Relaxed structures from a DFT study of 2H-MoTe2 (P63/mmc) with Br on 2.08% of the Te sites (5.4×10²⁰ cm⁻³); bulk layered crystal, periodic array of neutral dopants, at the undoped r2SCAN+rVV10 lattice

They can include metastable forms, forms that only their symmetry keeps from distorting, and reference structures, such as a clean host or a free molecule. Many lattices were held, and may come from another functional.

A doped cell (1 Br, 24 Mo and 47 Te atoms), relaxed in r2SCAN+rVV10 on the undoped crystal's lattice:
72
Lattice="0 12.2706 0 -10.6266 6.1353 0 0 0 14.1809" pbc="T T T"
Te 0 4.092 1.75
Te -8.854 7.157 1.75
Te -1.773 13.292 1.75
Te -7.084 4.09 1.755
Te -3.541 4.09 1.753
Te -5.313 7.158 1.755
Te -1.771 7.158 1.755
Te -7.085 10.225 1.753
Te -3.542 10.226 1.755
Te 0 10.227 1.753
Te -8.856 13.293 1.755
Te -5.313 13.293 1.755
Mo 0 2.045 3.543
Mo -3.539 2.044 3.551
Mo -8.856 5.116 3.551
Mo -5.312 5.112 3.551
Mo -1.769 5.11 3.551
Mo -7.087 8.18 3.551
Mo -3.542 8.18 3.552
Mo 0 8.182 3.551
Mo -8.858 11.246 3.551
Mo -5.314 11.247 3.551
Mo -1.77 11.251 3.551
Mo -7.084 14.316 3.552
Te -1.765 1.026 5.349
Te -7.085 4.091 5.349
Te -3.54 4.089 5.349
Te 0 4.083 5.349
Te -8.862 7.161 5.349
Te -5.314 7.158 5.349
Te -1.77 7.157 5.349
Te -7.086 10.224 5.349
Te -3.542 10.227 5.349
Te 0 10.228 5.349
Te -8.856 13.292 5.349
Te -5.312 13.293 5.349
Te -3.535 2.04 8.831
Te -8.854 5.121 8.831
Te -5.3 5.105 8.836
Te -1.763 5.109 8.831
Te -7.091 8.175 8.831
Te -3.542 8.18 8.83
Te 0 8.196 8.836
Te -8.864 11.245 8.831
Te -5.327 11.24 8.836
Te -1.772 11.257 8.831
Te -7.084 14.316 8.83
Br 0 2.045 8.972
Mo -1.762 1.028 10.635
Mo -7.086 4.093 10.626
Mo -3.52 4.078 10.635
Mo 0 4.079 10.635
Mo -8.865 7.163 10.635
Mo -5.317 7.158 10.626
Mo -1.77 7.155 10.626
Mo -7.106 10.213 10.635
Mo -3.54 10.228 10.626
Mo 0 10.251 10.635
Mo -8.857 13.29 10.626
Mo -5.31 13.293 10.626
Te -8.848 5.126 12.43
Te -5.306 5.109 12.422
Te -1.756 5.113 12.43
Te -7.092 8.167 12.43
Te -3.542 8.18 12.425
Te 0 8.189 12.422
Te -8.871 11.248 12.43
Te -5.32 11.244 12.422
Te -1.779 11.261 12.43
Te -7.084 14.316 12.425
Te -3.535 14.302 12.43
Te 0 2.045 12.457

A doped cell (1 Br, 24 Mo and 47 Te atoms, net moment 1 μB), relaxed in r2SCAN+rVV10 on the undoped crystal's lattice:
72
Lattice="0 12.2706 0 -10.6266 6.1353 0 0 0 14.1809" pbc="T T T"
Te -1.774 13.291 1.75
Te -3.545 4.088 1.755
Te -0.002 4.092 1.751
Te -8.855 7.155 1.751
Te -5.316 7.156 1.753
Te -1.774 7.158 1.757
Te -7.088 10.223 1.755
Te -3.545 10.224 1.756
Te -0.003 10.224 1.755
Te -8.858 13.291 1.753
Te -5.316 13.291 1.756
Te -7.086 16.358 1.757
Mo -0.002 2.044 3.542
Mo -5.315 5.112 3.552
Mo -1.773 5.11 3.552
Mo -7.087 8.177 3.552
Mo -3.547 8.179 3.552
Mo -0.001 8.179 3.552
Mo -8.86 11.247 3.552
Mo -5.316 11.246 3.552
Mo -1.773 11.249 3.551
Mo -7.088 14.312 3.552
Mo -3.542 14.313 3.551
Mo -8.859 17.383 3.552
Te -1.767 1.025 5.346
Te -3.545 4.087 5.347
Te -0.003 4.082 5.347
Te -8.864 7.159 5.347
Te -1.774 7.157 5.347
Te -7.089 10.223 5.347
Te -3.544 10.225 5.347
Te -0.004 10.225 5.347
Te -5.314 13.292 5.347
Te -7.087 16.359 5.347
Te -5.317 7.156 5.351
Te -8.859 13.291 5.351
Te -3.521 2.047 8.834
Te -5.312 5.101 8.843
Te -1.802 5.132 8.798
Te -3.549 8.192 8.831
Te -0.009 8.188 8.843
Te -5.303 11.254 8.817
Te -1.758 11.266 8.834
Te -7.078 14.304 8.831
Te -8.854 17.347 8.798
Te -7.094 8.171 8.857
Te -8.868 11.244 8.857
Br -10.595 8.198 8.997
Mo -1.748 1.036 10.632
Mo -3.519 4.087 10.633
Mo -0.087 4.164 10.644
Mo -8.835 7.046 10.644
Mo -5.308 7.155 10.627
Mo -1.794 7.151 10.626
Mo -7.05 10.245 10.63
Mo -3.535 10.244 10.624
Mo -8.855 13.299 10.627
Mo -5.294 13.29 10.624
Mo -7.102 16.344 10.626
Mo -10.618 16.383 10.633
Te -3.518 2.038 12.424
Te -5.316 5.105 12.416
Te -10.585 8.205 12.424
Te -7.089 8.177 12.413
Te -3.55 8.195 12.424
Te -0.008 8.182 12.416
Te -8.861 11.245 12.413
Te -5.298 11.257 12.436
Te -1.765 11.272 12.424
Te -7.076 14.301 12.424
Te -1.795 5.141 12.465
Te -8.843 17.349 12.465
